orthorhombic BiPO4 (Cmcm), 4 GPa
functional: GGA-PBEsol
lowest optical phonon at the zone centre (negative if imaginary): 10.58 cm⁻¹
mean electronic relative permittivity: 4.373
long-wavelength refractive index (mean over directions): 2.091

tetragonal Ba2CuO2F2 (I4/mmm), +1.8% [110]/[001] shear strain
functional: r²SCAN
lowest optical phonon at the zone centre (negative if imaginary): 83.56 cm⁻¹

tetragonal Mg3Cu2In (P4/mmm), using the Mg3Pd2In cell parameters
functional: GGA-PBEsol
density of states within about 0.2 eV of the Fermi level: 0.309 states/eV per atom
Drude plasma energy (mean over directions): 7.794 eV
Drude plasma energy (in the basal plane): 8.154 eV
Drude plasma energy (along c): 7.018 eV
resistivity times mean free path, ρλ (mean over directions): 9.619 10⁻¹⁶ Ω m²
resistivity times mean free path, ρλ (in the basal plane): 9.003 10⁻¹⁶ Ω m²

orthorhombic MoCu3 (Pmmm)
functional: r²SCAN
formation energy: 0.25 eV/atom

rhombohedral Al4PAs2Sb (R3m), 1.5 GPa
functional: r²SCAN
change in volume: -1.971 %

CaZnGa2Al (I-4m2), -1.5% biaxial strain in the (001) plane
functional: HISS
volume: 18.8 Å³/atom

orthorhombic ScHf4Ti (Amm2), +1.2% equibiaxial strain in (100)
functional: TM
volume: 21.6 Å³/atom

SrZn2P2 (P-3m1)
functional: HSE06@PBE
calculated smallest direct gap: 1.777 eV
measured: smallest direct gap = 1.89 eV (powder, diffuse reflectance)

orthorhombic Ca2CdTe2S (Immm)
functional: r²SCAN
hole mass (harmonic mean over directions): 0.483 m_e

VRh (Cmmm), +1.6% uniaxial strain along [001]
functional: GGA-PBEsol
remark: without LO-TO splitting
highest zone-center phonon: 312 cm-1

tetragonal LaRuCoAs2 (I-4m2)
functional: HSE
lowest optical phonon at the zone centre (negative if imaginary): 102.7 cm⁻¹

Nb2Co (I4/mcm), +3% biaxial strain in the (110) plane
functional: WC
calculated band gap: 0.00 eV

tetragonal ZrMoNi2Ge4 (P4mm)
functional: r²SCAN
density of states within about 0.2 eV of the Fermi level: 0.487 states/eV per atom
spin polarisation near the Fermi level: -35.42 %
largest spin moment on one atom: 0.384 μB

tetragonal YPt3P (P4mm), -2% equibiaxial strain in (001)
functional: HSEsol
remark: without LO-TO splitting
highest zone-center phonon: 473 cm-1

CdSnSiO5 (C2/c), -0.8% uniaxial strain along [001]
functional: GGA-PBEsol
energy relative to the unstrained cell: 0.411 meV/atom
uniaxial stress, positive in tension: -1.350 GPa

cubic HfRuFe4 (F-43m)
functional: r²SCAN
magnetic moment: 1.87 μB/atom

hexagonal TiMg2 (P6/mmm)
functional: MACE-MPA-0 (machine-learned potential)
shear modulus (Hill average): 36.64 GPa
Young's modulus (Hill average): 93.14 GPa
elastic constant C11: 135.2 GPa
elastic constant C12: 50.94 GPa
elastic constant C13: 33.54 GPa
elastic constant C33: 110.2 GPa

cubic LaAgCu4 (F-43m)
functional: HSE
calculated band gap: 0.00 eV

orthorhombic Ti2PtAl5 (Cmmm)
functional: GGA-PBEsol
lowest optical phonon at the zone centre (negative if imaginary): 101.8 cm⁻¹
electron-phonon coupling constant λ: 0.188
electrons' mean free path at 300 K: 12.28 nm

orthorhombic InHfF5 (Imm2)
functional: GGA-PBEsol
electron effective mass: 0.70 m_e

monoclinic BaMgB2O5 (C2), -0.5% equibiaxial strain in (100)
functional: r²SCAN+D3(BJ)
calculated smallest direct gap: 5.472 eV

Ba2IrZnN (P4/mmm), -1% uniaxial strain along [110]
functional: HISS
calculated band gap: 0.00 eV

hexagonal Ba2Zn2SiSn (P-6m2)
functional: r²SCAN+SOC
volume: 29.4 Å³/atom

cubic MgY3C (Pm-3m)
functional: GGA-PBEsol
calculated band gap: 0.00 eV

MgInGaTe4 (I-4)
functional: GGA-PBEsol
formation energy: -0.44 eV/atom

trigonal Rb2KAt3 (P-3m1)
functional: LDA
bulk modulus: 14 GPa

rhombohedral Au (R-3m)
functional: r²SCAN
volume: 17.6 Å³/atom
measured: Au (Fm-3m): volume = 16.88 Å³/atom (293 K, diffraction)

Ga2STe2 (Cc)
functional: GGA-PBEsol
volume: 28.1 Å³/atom

HgMoO4 (C2/c), +2.4% uniaxial strain along [100]
functional: LDA
calculated smallest direct gap: 2.261 eV

MgAgBr3 (R-3)
functional: PBEsol+D3(BJ)
electron effective mass: 0.29 m_e

monoclinic Rb2AuLiSe2 (C2/m)
functional: GGA-PBEsol
hole mass (harmonic mean over directions): 1.160 m_e
shear modulus (Hill average): 7.00 GPa
Young's modulus (Hill average): 18.07 GPa
Poisson's ratio (Hill average): 0.291
longitudinal speed of sound in a polycrystal: 2.339 km/s

trigonal Sr3TiAl2O9 (P-3m1), +1% equibiaxial strain in (0001)
functional: GGA-PBEsol
lowest optical phonon at the zone centre (negative if imaginary): 124.9 cm⁻¹